crystal	symmetry	system	experiment	method	remark	result
A-type lutetium sesquioxide	-	(0001) surface plane, 17.2 Å thick	Lu2O3 (Ia-3): electron affinity = 2 eV	WC	-	electron affinity 2.75 eV
Fe3Ni	Cmmm	-	-	WC	-	density of states within about 0.2 eV of the Fermi level 1.146 states/eV per atom; mean Fermi velocity 2.823 10⁵ m/s; spin polarisation near the Fermi level -3.84 %; largest spin moment on one atom 2.387 μB
ordered CdS0.4Se0.2Te0.4	R3m	(11-20) surface plane, 8.7 Å thick	-	LAK	doubtful: it includes the strain energy of another functional's geometry	surface energy 0.29 J/m²
Al5Ni	C2/m	(100) surface plane, 13.3 Å thick	-	PBEsol	-	density of states within about 0.2 eV of the Fermi level 0.445 states/eV per atom
NiPdCoFe3	Amm2	-	-	LDA	-	net magnetic moment 1.71 μB per atom
tin(IV) oxide	I4/m	(100) surface plane, 5.4 Å thick	-	rigid-ion Morse (force field)	-	surface energy 1.31 J/m²
ordered In0.5Ga0.5Te	P63mc	2D form, 1L	-	PBE+D3(BJ)	-	hole mass (harmonic mean over directions) 0.242 m_e
PdCo	Fd-3m	-	Pd0.5Co0.5 (alloy): band gap = 0 eV (metallic, no gap)	PBE	-	calculated band gap 0.00 eV
ordered Mg0.25Cd0.25Zn0.5S	R3m	-	-	PBEsol	-	hole mass (harmonic mean over directions) 0.497 m_e; shear modulus (Hill average) 23.37 GPa; Young's modulus (Hill average) 62.84 GPa; elastic constant C11 99.81 GPa; elastic constant C12 52.12 GPa
LuScTi2O7	C2	-	-	PBEsol	-	shear modulus (Hill average) 44.58 GPa; Young's modulus (Hill average) 120.6 GPa; Poisson's ratio (Hill average) 0.353
Re3N	P-6m2	(11-20) surface plane, 4.2 Å thick	-	PBEsol	-	calculated band gap 0.00 eV
hexagonal tungstia	P6/mmm	(11-20) surface plane, 12.4 Å thick	bulk WO3 (P21/c): smallest direct gap = 3.5 eV (direct optical gap, photoelectrochemical)	HSE06	-	calculated smallest direct gap 2.229 eV
WC-type niobium(III) nitride	P-6m2	-	volume = 10.44 Å³/atom (diffraction)	PET-OMAD-S (machine-learned potential)	-	volume 10.7 Å³ per atom
aurous bromide	-	Te_Br center in a sheet, 5.56% Te substitution	-	HSE06	doubtful: the cells may differ in a second way, such as a distortion that only some of them made, so their differences needn't come from the stated change	calculated widest gap near the Fermi level 2.016 eV; calculated gap between filled and empty levels 0.784 eV; net spin moment of the cell 1 μB; largest spin moment on one atom 0.315 μB
NbHfS4	P-3m1	V_S× center (next to 3 Hf), 24-atom simulation cell	-	r2SCAN+D3(BJ)	-	mean outward shift of the defect site's first shell of neighbours -0.002 Å; largest shift of a host atom 0.024 Å
AlIn2P2Sb	P3m1	-	-	PBE	-	density of states within about 0.4 eV of the Fermi level 0.075 states/eV per atom
PtRh	P4/mmm	(110) surface plane, 5.8 Å thick	-	PBEsol	-	surface energy 2.44 J/m²
CoNiGe2	Pmn21	-	-	PET-OMat-S (machine-learned potential)	-	formation energy -0.26 eV per atom
SnBeAs2	R3m	(11-20) surface plane, 4.0 Å thick	-	LDA	-	ionization potential 5.41 eV
Cu3Ni	R-3m	-	Cu0.75Ni0.25 (alloy, Fm-3m): band gap = 0 eV (metallic, no gap)	LDA	-	calculated band gap 0.00 eV
ZrMoSe2Te2	Pm	-	-	r2SCAN+rVV10	-	volume 25.0 Å³ per atom
Ga9In3TeSe2S9	P31m	-	-	r2SCAN+rVV10	-	mean electron effective mass 0.19 electron masses
ordered Cd0.5Zn0.5Te	R3m	(11-20) surface plane, 4.4 Å thick	-	RPBE	-	ionization potential 5.22 eV
ordered In0.5Ga0.5S	P-3m1	2D form, 1L	-	PBE+D3	doubtful	ionization potential 6.14 eV
TaWS4	P-6m2	V substituting for Ta, 1 in 4	-	optB88-vdW	-	density of states within about 0.4 eV of the Fermi level 0.334 states/eV per atom; spin polarisation near the Fermi level -2.96 %; net spin moment of the cell 1.15 μB; largest spin moment on one atom 0.781 μB
LiH2OBr	Cmcm	-	-	GLLB-SC	-	calculated widest gap near the Fermi level 7.931 eV; calculated gap between filled and empty levels 7.931 eV
molybdenum(IV) telluride	-	2D form	-	PBE	-	calculated widest gap near the Fermi level 1.272 eV; calculated gap between filled and empty levels 1.272 eV
ordered AgIn0.5Al0.5Se2	I-4	(100) surface plane, 9.0 Å thick	-	MACE-MPA-0 (machine-learned potential)	-	surface energy 0.53 J/m²
α-cristobalite SiO2	P41212	neutral O vacancy, 24-atom cell, O-rich	-	PBE	doubtful: it includes the strain energy of another functional's geometry	formation energy 4.84 eV
ordered Ga0.5Al0.5Sb0.25As0.75	Fmm2	-	-	LDA	doubtful: it includes the strain energy of another functional's geometry	energy of mixing from GaAlSb2 and GaAlAs2 in the P-4m2 structure 17.34 meV/atom
MoHf2SiC4	P3m1	N_C center (next to 1 Hf and 3 Mo), site fraction 1/16	-	SCAN	-	density of states within about 0.4 eV of the Fermi level 0.275 states/eV per atom
SnGeSSe	R3m	neutral Sn vacancy, 28-atom cell, from the pure elements	-	PBEsol	doubtful: it relaxed to a cell whose proportions differ from the given one's by over 8%	formation energy 0.84 eV